Computed values

Formula, Space group, Case, Method, Atomic volume [Å³ per atom], expt.
SiSSe, P1, -, PET-OMat-S (machine-learned potential), 25.6, -
Cd2PbSe3, P-3m1, -, PET-MAD-S 1.6 (machine-learned potential), 25.0, -
α-germanium(IV) nitride, -, -, r2SCAN, 12.4, -
cubic BaTiO3, Pm-3m, +0.5% uniaxial strain along [110], PBEsol, 12.5, unstrained BaTiO3 (Pm-3m): volume 12.87 Å³/atom (diffraction)
Ag3Eu, Fm-3m, -, PBEsol, 20.9, -
Ru2MoW3, Amm2, P = 16 GPa, SCAN, 14.3, -
HfZrO4 (HZO), Cmmm, uniaxial strain ε = +2% along [100], PBEsol, 12.7, -
Mo2W2S3Se5, P3m1, -, PBE+D3(BJ), 18.8, -
Ge3Si, P-4m2, (100)-plane biaxial strain: -2%, LDA, 20.5, -
VRuO4, Cmmm, -, LDA, 9.7, -
ZrLi2TeO6, R3, -, PET-OMat-S+D3(BJ) (machine-learned potential), 10.8, volume 10.69 Å³/atom (diffraction)
rock-salt lead(II) telluride, Fm-3m, uniaxial strain ε = +1.2% along [001], LDA, 33.0, unstrained PbTe (Fm-3m): volume 33.90 Å³/atom (diffraction)
ZnSnO2, P3m1, -, PBEsol, 15.1, -
In2PAs, Cm, -, r2SCAN, 27.1, -
FeCo7, Cmm2, +1% uniaxial strain along [010], MACE-MPA-0 (machine-learned potential), 11.1, -
4H-copper, -, -, r2SCAN, 11.5, "Cu (Fm-3m): volume 11.79 Å³/atom (293 K, diffraction)"